HfSSe in P3m1, no. 156
functional: DFT-LDA
elastic tensor component C33: 55.80 GPa
elastic tensor component C44: 16.82 GPa
Hill-averaged Poisson ratio: 0.210

GeSi5 in P3m1
functional: DFT (PBE)
elastic tensor component C33: 181.5 GPa
elastic tensor component C44: 55.56 GPa
Hill-averaged Poisson ratio: 0.207
empirically predicted hardness H_V: 9.252 GPa
longitudinal wave velocity of the polycrystalline aggregate: 7.672 km/s
transverse elastic wave velocity in the polycrystal: 4.663 km/s

ScInN2 (scandium indium nitride) in P4/mmm, no. 123
functional: DFT (PBE)
elastic tensor component C33: 275.8 GPa
elastic tensor component C44: 125.7 GPa

GaBAs2 in P-4m2
functional: r2SCAN meta-GGA
elastic tensor component C33: 193.4 GPa
elastic tensor component C44: 86.08 GPa
Hill-averaged Poisson ratio: 0.204
empirically predicted hardness H_V: 11.07 GPa
longitudinal wave velocity of the polycrystalline aggregate: 6.088 km/s
transverse elastic wave velocity in the polycrystal: 3.712 km/s

WZ InP
functional: DFT (PBE)
elastic tensor component C33: 120.2 GPa
elastic tensor component C44: 25.93 GPa
Hill-averaged Poisson ratio: 0.278
empirically predicted hardness H_V: 4.692 GPa
longitudinal wave velocity of the polycrystalline aggregate: 4.697 km/s
transverse elastic wave velocity in the polycrystal: 2.605 km/s
experiment: InP (F-43m): Poisson's ratio = 0.36, microindentation hardness = 435 kgf/mm², longitudinal speed of sound = 4.99 km/s, transverse speed of sound = 3.1 km/s

chalcopyrite ZnSiAs2 in I-42d, no. 122
functional: DFT (PBEsol)
elastic tensor component C33: 113.2 GPa
elastic tensor component C44: 57.92 GPa
Hill-averaged Poisson ratio: 0.254
longitudinal wave velocity of the polycrystalline aggregate: 5.333 km/s
transverse elastic wave velocity in the polycrystal: 3.062 km/s
Debye temperature derived from elastic moduli: 364.8 K
experiment: Debye temperature = 336 K (chalcopyrite)

SiGe in R3
functional: DFT (PBEsol)
elastic tensor component C33: 189.2 GPa
elastic tensor component C44: 44.07 GPa

InGaAl2N4 (indium gallium aluminum nitride) in P-4m2, no. 115
functional: r2SCAN meta-GGA
elastic tensor component C33: 259.1 GPa
elastic tensor component C44: 136.7 GPa
Hill-averaged Poisson ratio: 0.275
empirically predicted hardness H_V: 15.02 GPa
longitudinal wave velocity of the polycrystalline aggregate: 7.875 km/s
transverse elastic wave velocity in the polycrystal: 4.387 km/s

Nb2CPb in P63/mmc
functional: DFT (PBEsol)
elastic tensor component C33: 238.8 GPa
elastic tensor component C44: 85.12 GPa
Hill-averaged Poisson ratio: 0.287
longitudinal wave velocity of the polycrystalline aggregate: 5.075 km/s
transverse elastic wave velocity in the polycrystal: 2.772 km/s
Debye temperature derived from elastic moduli: 364.2 K

Ba2ZrSnO6 (barium zirconium tin oxide) in P4/mmm, no. 123, on the lattice of Sr2ZrSnO6
functional: DFT (PBEsol)
elastic tensor component C33: 363.2 GPa
elastic tensor component C44: 97.59 GPa

K4HBr3 in P4/mmm
functional: DFT (PBEsol)
elastic tensor component C33: 35.50 GPa
elastic tensor component C44: 5.45 GPa

TiSiC2 in P3m1, no. 156
functional: DFT (PBEsol)
elastic tensor component C33: 361.4 GPa
elastic tensor component C44: 45.39 GPa
Hill-averaged Poisson ratio: 0.316
longitudinal wave velocity of the polycrystalline aggregate: 9.127 km/s
transverse elastic wave velocity in the polycrystal: 4.738 km/s
Debye temperature derived from elastic moduli: 698.1 K

Ba2SrHf3O9 (barium strontium hafnium oxide) in P4/mmm, no. 123
functional: DFT (PBE)
elastic tensor component C33: 314.6 GPa
elastic tensor component C44: 84.45 GPa
Hill-averaged Poisson ratio: 0.242
longitudinal wave velocity of the polycrystalline aggregate: 6.035 km/s
transverse elastic wave velocity in the polycrystal: 3.521 km/s
Debye temperature derived from elastic moduli: 474.8 K

CdZnSe2 (cadmium zinc selenide) in R3m, no. 160
functional: DFT (PBEsol)
elastic tensor component C33: 102.5 GPa
elastic tensor component C44: 17.65 GPa
Hill-averaged Poisson ratio: 0.342
longitudinal wave velocity of the polycrystalline aggregate: 3.900 km/s
transverse elastic wave velocity in the polycrystal: 1.913 km/s
Debye temperature derived from elastic moduli: 218.1 K

Ga5AlN6 (gallium aluminum nitride) in P3m1, no. 156
functional: DFT (PBEsol)
elastic tensor component C33: 381.3 GPa
elastic tensor component C44: 93.26 GPa
Hill-averaged Poisson ratio: 0.261
empirically predicted hardness H_V: 16.43 GPa
longitudinal wave velocity of the polycrystalline aggregate: 7.701 km/s
transverse elastic wave velocity in the polycrystal: 4.381 km/s

Ba2GaTaO6 (barium gallium tantalum oxide) in P4/mmm, no. 123
functional: DFT (PBEsol)
elastic tensor component C33: 221.3 GPa
elastic tensor component C44: 107.1 GPa

In3BP2As2 in R3m
functional: r2SCAN meta-GGA
elastic tensor component C33: 160.0 GPa
elastic tensor component C44: 30.35 GPa
Hill-averaged Poisson ratio: 0.307
empirically predicted hardness H_V: 4.676 GPa
longitudinal wave velocity of the polycrystalline aggregate: 4.712 km/s
transverse elastic wave velocity in the polycrystal: 2.487 km/s

In2GaN3 in P3m1
functional: r2SCAN meta-GGA
elastic tensor component C33: 289.8 GPa
elastic tensor component C44: 56.27 GPa
Hill-averaged Poisson ratio: 0.310
empirically predicted hardness H_V: 9.982 GPa
longitudinal wave velocity of the polycrystalline aggregate: 6.006 km/s
transverse elastic wave velocity in the polycrystal: 3.149 km/s

InGaSe3 (indium gallium selenide) in R32, no. 155, on the lattice of InGaS3
functional: r2SCAN meta-GGA
elastic tensor component C33: 177.2 GPa
elastic tensor component C44: 22.43 GPa
Hill-averaged Poisson ratio: 0.406
longitudinal wave velocity of the polycrystalline aggregate: 5.036 km/s
transverse elastic wave velocity in the polycrystal: 2.004 km/s
Debye temperature derived from elastic moduli: 248.1 K

WZrSSe3 in P3m1
functional: GFN1-xTB (tight binding)
remark: doubtful: it relaxed to a cell whose proportions differ from the given one's by over 8%
elastic tensor component C33: 74.80 GPa
elastic tensor component C44: 7.28 GPa

Mo3C2Si in P63/mmc, no. 194
functional: DFT (PBEsol)
elastic tensor component C33: 397.8 GPa
elastic tensor component C44: 166.0 GPa

Ba2ZrHfO6 (barium zirconium hafnium oxide) in P4/mmm, no. 123
functional: DFT (PBE)
elastic tensor component C33: 300.8 GPa
elastic tensor component C44: 89.44 GPa

Mg2CdZnO4 (magnesium cadmium zinc oxide) in P4/mmm, no. 123
functional: DFT (PBEsol)
elastic tensor component C33: 255.7 GPa
elastic tensor component C44: 86.78 GPa
Hill-averaged Poisson ratio: 0.285
longitudinal wave velocity of the polycrystalline aggregate: 6.876 km/s
transverse elastic wave velocity in the polycrystal: 3.767 km/s
Debye temperature derived from elastic moduli: 568.2 K

chalcopyrite GaAgS2
functional: r2SCAN meta-GGA
elastic tensor component C33: 80.20 GPa
elastic tensor component C44: 23.75 GPa
Hill-averaged Poisson ratio: 0.366
longitudinal wave velocity of the polycrystalline aggregate: 4.540 km/s
transverse elastic wave velocity in the polycrystal: 2.086 km/s
Debye temperature derived from elastic moduli: 251.7 K
experiment: C33 = 75.8 GPa (chalcopyrite, Brillouin scattering), C44 = 24.1 GPa (chalcopyrite, Brillouin scattering), Poisson's ratio = 0.37, Debye temperature = 255 K